RuIr₃Si₂ (Pmc2₁, #26), Ni substituting for Si (10-fold site), 25% Ni doping
functional: PBEsol+DMFT
largest lasting moment of a d shell in the paramagnet: 0.201 μB
largest instantaneous moment of a d shell: 1.540 μB

NbVO₅ (Pnma, #62)
functional: HSE06 hybrid DFT
computed widest gap near the Fermi level: 3.346 eV
computed gap between filled and empty levels: 3.346 eV

Ta2NbN3 (P63/mmc), Sb substituting for Ta, 1 in 16
functional: mBEEF
density of states within about 0.4 eV of the Fermi level: 0.275 states/eV per atom

Cr3C2 (Cmcm)
functional: r2SCAN+rVV10
density of states within about 0.4 eV of the Fermi level: 0.730 states/eV per atom

CuCr₂Te₄ (I4₁/amd, #141), Fe substituting for Cu, substituted fraction x = 1/4
functional: HSE06 hybrid DFT
largest spin moment on one atom: 3.511 μB

TiRh₂Ni (P4/mmm, #123), Fe substituting for Ni, substituted fraction x = 1/8
functional: HSE06 hybrid DFT
remark: doubtful
net spin moment of the cell: 13.1 μB

FrLiZnPo2 (I-4m2), (100) surface, 9.1 Å film
functional: HSE06 hybrid DFT
electron affinity: 3.05 eV

ScHfIrCo (F4̄3m, #216), (110) surface plane, 9.0 Å thick layer
functional: DFT (PBEsol)
surface energy: 1.85 J/m2

Co2N (P-31m)
functional: PET-OMat-S (machine-learned potential)
volume: 9.0 Å³/atom
experiment: Co2N (Pnnm): volume 9.52 Å³/atom (diffraction)

In₂Ga₂P₃As (P3m1, #156), (112̄0) surface plane, 6.0 Å thick layer
functional: DFT (PBEsol)
electron affinity: 4.48 eV

SnGe₃O₈ (C2, #5), In substituting for Ge (site 2 of 2), substituted fraction x = 1/6
functional: HSE06 hybrid DFT
remark: doubtful: it includes the strain energy of another functional's geometry
substitution energy: 4.29 eV

TaW₂Mo, thin (010)-oriented layer, about 11 Å thick, orientation given in the ordered crystal's axes, with titanium in place of the outermost molybdenum
functional: MS-PBEl
density of states within about 0.2 eV of the Fermi level: 0.753 states/eV per atom

TiNbNi (Ima2, #46), (010) surface plane, 9.1 Å thick layer
functional: DFT (PBEsol)
density of states within about 0.2 eV of the Fermi level: 1.206 states/eV per atom

TiRuIr₂O₈ (Imm2, #44)
functional: BLYP
density of states within about 0.4 eV of the Fermi level: 0.524 states/eV per atom
energy of mixing from RuIrO4 and TiIrO4 in the I41md structure: 15.51 meV/atom

Y₈Ge₃SbTe₄ (R3̄m, #166)
functional: HSE12
density of states within about 0.4 eV of the Fermi level: 0.170 states/eV per atom

IrNiSi4 (R-3m)
functional: r2SCAN meta-GGA
volume: 14.2 Å³/atom

IrCu, thin (100)-oriented layer, slab thickness ca. 11 Å, Miller indices {111} in the underlying cubic lattice, Pt substitution at the outermost Cu positions
functional: HSE06 hybrid DFT
density of states within about 0.2 eV of the Fermi level: 0.749 states/eV per atom

BaLa₄ (I4/mmm, #139)
functional: r2SCAN meta-GGA
computed band gap: 0.00 eV

Y₂NiF₈ (C2/m, #12), (110) surface plane, 11.0 Å thick layer
functional: HSE03
electron affinity: 1.75 eV

Li₂TaO₃ (C2/m, #12), (010) surface plane, 13.2 Å thick layer
functional: LAK
ionization energy: 3.73 eV

MoVS₄ (Cm, #8), 2D form, 1 monolayer
functional: HSE06+D3(BJ)
density of states within about 0.2 eV of the Fermi level: 0.298 states/eV per atom

MgCdZn2O4 (I-4m2), (100) surface, 8.8 Å film
functional: r2SCAN meta-GGA
electron affinity: 3.52 eV

NbW₇ (P4/mmm, #123), Cr substituting for Nb, substituted fraction x = 1/4
functional: DFT (PBEsol)
density of states within about 0.4 eV of the Fermi level: 0.453 states/eV per atom

Cu6Zn (R-3), (10-11) surface, 8.5 Å film
functional: DFT-LDA
density of states within about 0.2 eV of the Fermi level: 0.338 states/eV per atom